According to r²SCAN, cubic Mg₃ZnTe₄ (magnesium zinc telluride) (P4̄3m) has a lattice parameter a of 6.380 Å, a volumetric mass density of 4.149 g/cm^3 and a nearest-neighbor distance averaged over all atoms of 2.720 Å. At the RPA@r²SCAN level, B20 ReSi shows an E_form of -0.25 eV/atom. Experimentally, ReSi (P213) has a formation enthalpy of -10.2 kcal/mol (cubic). At the PBEsol level, trigonal BaCaHg₂Al₂ intermetallic (P3̄m1) shows a volume of 26.0 Å^3/atom. At the r²SCAN level, CuPt-ordered InAlP₂ (-2% biaxial strain in the (0001) plane) (remark: without LO-TO splitting) shows a maximum zone-center phonon frequency (no LO-TO splitting) of 431 cm-1. At the r²SCAN+rVV10 level, trigonal GeSc₄STe₆ (P3̄m1) (remark: without LO-TO splitting) shows a maximum zone-center phonon frequency (no LO-TO splitting) of 276 cm-1. At the MS2 level, orthorhombic Ga₂Al₂PSbAs₂ (Fmm2) shows an energy of mixing ΔE_mix (reference states: Ga₂Al₂PAs₃ and Ga₂Al₂PSb₃, both in space group Fmm2) of 9.612 meV per atom. According to DD-RSH-CAM, InGa2N3 (I-4m2) (-1.5% uniaxial strain along [001]) (remark: doubtful: the k-mesh, or the interpolation on it, may be too coarse) has a theoretical bandgap of 1.88 eV. According to HSE06, high-temperature hexagonal BaAl₂O₄ has a volume of 14.9 Å^3/atom. In experiments on BaAl2O4 (P6322), the volume is 14.82 Å³/atom (diffraction). At the PBEsol+SOC level, tetragonal PdCo₈ intermetallic (I4/mmm) (+1% biaxial strain in the (001) plane) shows a DOS within ~0.2 eV of E_F of 1.145 states/eV per atom, a maximum atom-resolved spin moment of 1.703 μB and a maximum absolute local orbital moment of 0.080 μB. At the WC level, SrAuZnGa (R3m) shows a DOS within ~0.2 eV of E_F of 0.599 states/eV per atom and a ⟨v_F⟩ of 5.022 10⁵ m/s. According to r²SCAN+D3(BJ), CaAg2S4 (I41/a) has a volume of 20.8 Å^3/atom. At the HSE06 level, cubic HfTaNbIr intermetallic (F4̄3m) shows a volume of 17.2 Å^3/atom. According to PBEsol, tetragonal Hf₃Zn₂In intermetallic (P4/mmm) has a lowest optical-branch frequency at the BZ center (negative for an imaginary mode) of 63.22 cm-1. At the LDA level, trigonal PbPtWO₆ (lead platinum tungsten oxide) (P312) shows an E_form of -1.66 eV/atom. At the PBEsol level, tetragonal SrAg₂Si₂ (strontium silver silicide) (I4/mmm) (on the lattice of SrAg2Zn2) shows a theoretical bandgap of 0.00 eV. According to r²SCAN, Sc3AlN4 (Pm-3m) has a lowest optical-branch frequency at the BZ center (negative for an imaginary mode) of -132.8 cm-1. According to PBEsol, Ba4SnGeSeS7 (P1) has an E_form of -1.48 eV/atom. According to BEEF-vdW, tetragonal V₂MoSi (vanadium molybdenum silicide) (P4₂/mmc) has a DOS within ~0.2 eV of E_F of 0.714 states/eV per atom. At the r²SCAN+rVV10 level, tetragonal Fe₂Co intermetallic (I4/mmm) (at 16 GPa) shows a theoretical bandgap of 0.00 eV. According to HSE06, rhombohedral CsO₃Br (R3m) has a lattice parameter a of 6.566 Å, a c lattice constant of 8.499 Å, a volumetric mass density of 4.095 g/cm^3 and a nearest-neighbor distance averaged over all atoms of 1.973 Å. In the lab, it shows a = 6.47, c = 8.18 Å (G0_7 type). According to r²SCAN+D3(BJ)-ATM, Rb2LiZrOF5 (I4mm) has a theoretical bandgap of 5.55 eV. According to PBEsol, Rb3AuC4N4 (R3c) (remark: doubtful: two programs disagree under PBEsol) has an electron effective mass m* of 3.10 mₑ. At the HSE06 level, BaTeBr (Immm) shows a theoretical bandgap of 1.13 eV. At the HISS level, tetragonal CaRhN (calcium rhodium nitride) (P4₂/mmc) shows a DOS within ~0.4 eV of E_F of 0.259 states/eV per atom. According to r²SCAN+D3(BJ), trigonal K₂SnH₆ (potassium tin hydride) (P3̄m1) has a lowest optical-branch frequency at the BZ center (negative for an imaginary mode) of 106.9 cm-1, a relative permittivity ε_r (electronic contribution, averaged over directions) of 3.410 and a polarization-averaged long-wavelength refractive index of 1.847. At the r²SCAN level, trigonal MgHgS₂ (magnesium mercury sulfide) (P3m1) (+2.25% uniaxial strain along [1-100]) shows a total energy per atom referenced to zero strain of 1.889 meV per atom and a σ (uniaxial, tension positive) of 1.127 GPa. At the SCAN level, rhombohedral Sc₂SeP (R3̄m) shows an E_form of -1.83 eV/atom. At the PBEsol level, tetragonal KInCl₄ (potassium indium chloride) (I4₁/a) shows a relative permittivity ε_r (electronic contribution, averaged over directions) of 2.808, a polarization-averaged long-wavelength refractive index of 1.676 and a refractive index difference n_e − n_o of -0.004. According to evGW0@r²SCAN, rhombohedral TlCu₂InCl₆ (thallium copper indium chloride) (R3̄) has a theoretical min. direct gap of 3.272 eV. At the PBEsol level, tetragonal PdNiGe (palladium nickel germanide) (P4/nmm) (-0.5% uniaxial strain along [001]) shows a 300 K lattice-scattering resistivity in the basal plane of 11.32 uOhm cm, a phonon-limited electrical resistivity ρ_c at 300 K of 12.34 uOhm cm, an electron-phonon coupling strength λ of 0.117 and a 300 K electron mean free path of 25.21 nm. At the SevenNet-0 (machine-learned potential) level, orthorhombic Ti₃Nb₃Ir₂ intermetallic (Pmm2) shows a volume of 16.6 Å^3/atom. According to HSEsol, orthorhombic HfTi₂WN₄ (hafnium titanium tungsten nitride) (Pmm2) has a theoretical bandgap of 0.00 eV.